Computed values

We ran GFN1-xTB (tight binding) on 2H-GaP (+1% uniaxial deformation along [11-20]) and found that its V/N is 22.6 A^3/atom. Experimentally, unstrained GaP (F-43m) has a volume of 20.24 Å³/atom (diffraction).

We ran SevenNet-0 (machine-learned potential) on SnAuTlF<sub>6</sub> in P3m1 and found that its V/N is 16.5 A^3/atom.